Computed values

rhombohedral Fe<sub>2</sub>Co<sub>2</sub>Ni (R3m, No. 160) by DFT-PBEsol (remark: doubtful) => DOS within ~0.2 eV of E<sub>F</sub> 1.082 states/eV per atom, spin polarization around the Fermi energy -38.04 %
monoclinic ZrNbCu<sub>2</sub>Sn<sub>4</sub> (Cm, No. 8), 8 GPa by DFT (r2SCAN) => DOS within ~0.4 eV of E<sub>F</sub> 0.289 states/eV per atom
C48H20Cl4 (P-1), at 2 GPa by rVV10 => volume per atom 9.3 Å^3/atom [measured: C48H20Cl4 (P-1) at ambient pressure: volume 10.75 Å³/atom (200 K, diffraction)]
Hf4BC3 (Pm-3m) by MS2 => E<sub>f</sub> -0.83 eV/atom
Ca3Hf2S7 (I4/mmm) by BLYP (remark: doubtful: it includes the strain energy of another functional's geometry) => E<sub>f</sub> -1.77 eV/atom
rhombohedral C<sub>3</sub>H<sub>12</sub>AlN (R3m, No. 160), 2 GPa by HSE06+BSE => binding energy E<sub>b</sub> of the lowest-energy direct exciton 1.728 eV, excitation energy of the lowest-lying bright excitonic state 5.112 eV, BSE refractive index at 589 nm 1.736
Sr2LuInTe4 (P2/m), on the lattice of Sr2LaInTe4 by PET-OMat-S (machine-learned potential) => VRH shear modulus G 17.55 GPa, Hill-averaged Young's modulus 42.85 GPa, isotropic Poisson ratio (VRH) 0.220, longitudinal wave velocity of the polycrystalline aggregate 3.009 km/s, transverse elastic wave velocity in the polycrystal 1.802 km/s, θ<sub>D</sub> from elastic constants 177.4 K
rhombohedral LuSiO (R-3m, No. 166), +3.38% [11-20]/[1-100] shear strain by WC => calculated direct gap E<sub>g</sub>,dir 0.984 eV
monoclinic ZrVO<sub>4</sub> (P2/c, No. 13), FM ordering by HLE17 => maximum local spin moment 1.089 μB
monoclinic Au<sub>6</sub>In<sub>5</sub> (C2/m, No. 12), -4.5% uniaxial strain parallel to [100] by hybrid DFT (HSE06) => calculated energy band gap 0.00 eV
trigonal NaGaW<sub>2</sub>O<sub>8</sub> (P-3m1, No. 164) by MS0 => median optical transition energy E<sub>med</sub> 8.463 eV
monoclinic Fe<sub>3</sub>Pb<sub>4</sub> (C2/m, No. 12), lattice fixed to that of Fe<sub>3</sub>Sn<sub>4</sub> by DFT (r2SCAN) => DOS within ~0.4 eV of E<sub>F</sub> 0.507 states/eV per atom, maximum local spin moment 2.706 μB